Computed values

PET-OMat-S (machine-learned potential) predicts that zirconium tungsten carbide (ZrWC2) (P4/mmm) has an atomic volume of 12 Å^3/atom.
GGA-PBE predicts that YNbO4 (P-4m2) has an atomic volume of 12 Å^3/atom. Experiment gives YNbO4 (C2/c) a volume of 12.22 Å³/atom (diffraction).
rev-vdW-DF2 predicts that Tl4C2Ge (R3m) has an atomic volume of 23 Å^3/atom.
GGA-PBE gives TiS (P63/mmc) (+0.5% uniaxial strain along [0001]) an atomic volume of 15 Å^3/atom. Experimentally, unstrained TiS (P63/mmc) has a volume of 15.18 Å³/atom (diffraction).
PBE+D3(BJ) predicts that zirconium diselenide (P-3m1) has an atomic volume of 24 Å^3/atom.
MACE-MPA-0 (machine-learned potential) gives cadmium indium aluminum oxide (CdInAlO4) (Imma) (biaxially strained by +1.5% in the (001) plane) an atomic volume of 13 Å^3/atom.
AM05 predicts that lithium tantalum niobium oxide (Li2TaNbO6) (R-3) has an atomic volume of 11 Å^3/atom.
SevenNet-0 (machine-learned potential) gives ordered Ba0.5Sr0.5O (R-3m) (ordered R-3m structure) an atomic volume of 20 Å^3/atom.
r²SCAN predicts that indium scandium aluminum nitride (InSc2AlN4) (P-4m2) (biaxially strained by -0.75% in the (001) plane) has an atomic volume of 14 Å^3/atom.
PET-MAD-S 1.6 (machine-learned potential) predicts that Al3GaTe4 (I422) (at 6 GPa) has an atomic volume of 24 Å^3/atom.
r²SCAN gives Nb3Co3SnGeSi2 (Pm) (uniaxial [100] strain of +2%) an atomic volume of 16 Å^3/atom.
r²SCAN gives strontium tin niobium oxide (Sr2SnNbO6) (P4/mmm) an atomic volume of 13 Å^3/atom.